{"compound": "(100) tetragonal Al3P2As surface", "space_group": "I-4m2, #119", "system": "film thickness 9.9 Å", "method": "r2SCAN+D3(BJ)", "remark": "doubtful: it includes the strain energy of another functional's geometry", "surface formation energy [J m-2]": 1.12}
{"compound": "Al6AsP2Sb3", "space_group": "Cm", "method": "PBE", "hole effective mass (harmonic mean over directions) [m₀]": 0.223}
{"compound": "tetragonal CuSe", "space_group": "P4/nmm, #129", "system": "freestanding sheet, 3L", "method": "PBE+D3(BJ)", "work function Φ [eV]": 5.46}
{"compound": "(010) monoclinic Li2LuBiS4 surface", "space_group": "C2/m, #12", "system": "film thickness 7.7 Å", "method": "PET-MAD-S 1.6 (machine-learned potential)", "surface formation energy [J m-2]": 0.66}
{"compound": "trigonal W2S3Te", "space_group": "P3m1, #156", "system": "neutral Te on the W site (next to 6 S), relative to the pure elements, supercell of 24 atoms", "method": "SevenNet-l3i5 (machine-learned potential)", "remark": "doubtful: it includes the strain energy of another functional's geometry", "ΔEf [eV]": 5.33}
{"compound": "RuIrSi2", "system": "(110)-oriented slab, thickness ≈ 15 Å, Ni substituted for the outermost Ru", "method": "r²SCAN", "density of states N(E) averaged over approximately EF ± 0.2 eV [states/eV per atom]": 0.488}
{"compound": "Fe4Co", "space_group": "C2/m", "system": "(100) surface, 3.5 Å film", "method": "r²SCAN", "remark": "doubtful: it includes the strain energy of another functional's geometry", "surface formation energy [J m-2]": 3.34}
{"compound": "(11-20) trigonal GaAl3As4 surface", "space_group": "P-3m1, #164", "system": "film thickness 3.7 Å", "method": "PBEsol", "work function Φ [eV]": 5.53}
{"compound": "orthorhombic TiPtSi2", "space_group": "Pmn21, #31", "method": "PBE", "density of states N(E) averaged over approximately EF ± 0.2 eV [states/eV per atom]": 0.435}
{"compound": "(110) half-Heusler ScPdSb surface", "system": "film thickness 6.7 Å", "method": "PBEsol", "surface formation energy [J m-2]": 1.42}
{"compound": "(010) orthorhombic VMo3 surface", "space_group": "Cmmm, #65", "system": "film thickness 8.8 Å", "method": "PBEsol", "mean NN distance [Å]": 2.598, "film thickness measured between the outermost atomic centers [Å]": 6.495, "separation of the closest pair of atoms [Å]": 2.587}
{"compound": "6R-PbI2", "method": "HSE06@PBE", "computed bandgap [eV]": 2.82, "experimental value": "PbI2 (hexagonal, P-3m1): band gap = 2.57 eV"}
{"compound": "monoclinic InGaSeTe", "space_group": "Cm, #8", "system": "freestanding sheet, layer number N = 1", "method": "HSE06@PBE", "electron affinity [eV]": 3.91}
{"compound": "B2 RuAl", "space_group": "Pm-3m", "method": "PET-OMAD-S (machine-learned potential)", "average volume per atom [Å3/atom]": 13.2, "experimental value": "volume = 13.39 Å³/atom (diffraction)"}
{"compound": "BaCdAlSi2", "space_group": "P3m1", "method": "PBE", "density of states N(E) averaged over approximately EF ± 0.4 eV [states/eV per atom]": 0.441}
{"compound": "rhombohedral Li2TaNbO6", "space_group": "R3, #146", "method": "MACE-MPA-0 (machine-learned potential)", "elastic stiffness c44 [GPa]": 64.15, "νH": 0.235, "vL (polycrystal) [km s⁻¹]": 5.837, "polycrystalline transverse sound velocity [km s⁻¹]": 3.436, "elastic Debye temperature θD [K]": 510.1}
{"compound": "trigonal TaWMo3P5", "space_group": "P3m1, #156", "system": "Se atom occupying a P lattice site (site 5 of 5), 6.67% Se doping", "method": "LDA", "unit cell dimension a [Å]": 3.221, "lattice parameter c [Å]": 16.02, "mean dopant–neighbour distance over the 6 closest atoms [Å]": 2.529, "ΔV/V (per-atom volumes) [%]": 0.826}
{"compound": "(11-20) rhombohedral B2AsSb surface", "space_group": "R3m, #160", "system": "film thickness 3.5 Å", "method": "PET-OMat-S (machine-learned potential)", "surface formation energy [J m-2]": 0.91}
{"compound": "monoclinic SnGeBi4Te8", "space_group": "C2/m, #12", "method": "rVV10", "me* [m₀]": 0.12}
{"compound": "wurtzite MgO", "space_group": "P63mc, #186", "system": "neutral interstitial Cu atom, cell size N_atoms = 36", "method": "r²SCAN", "computed largest spacing between adjacent energy levels near the Fermi level [eV]": 2.044, "computed E_LUMO − E_HOMO [eV]": 0.000, "experimental value": "undoped MgO (NaCl type, Fm-3m): band gap = 8.0 eV"}
{"compound": "(010) monoclinic Mg4Se3Te surface", "space_group": "Cm, #8", "system": "film thickness 8.6 Å", "method": "PBEsol", "mean NN distance [Å]": 2.548, "film thickness measured between the outermost atomic centers [Å]": 7.328, "separation of the closest pair of atoms [Å]": 2.498}
{"compound": "CoI2", "space_group": "P-3m1", "system": "sheet, 2 layers", "method": "rev-vdW-DF2", "mean NN distance [Å]": 2.649, "thickness between the outermost atoms [Å]": 9.196, "average spacing between neighboring layers [Å]": 6.287}
{"compound": "orthorhombic FePtNi2", "space_group": "Pmmm, #47", "method": "EAM (force field)", "K0 [GPa]": 188}
{"compound": "orthorhombic TaNbAl6", "space_group": "Cmmm, #65", "system": "neutral Al monovacancy (site 1 of 3), cell size N_atoms = 32", "method": "PBEsol", "density of states N(E) averaged over approximately EF ± 0.4 eV [states/eV per atom]": 0.298}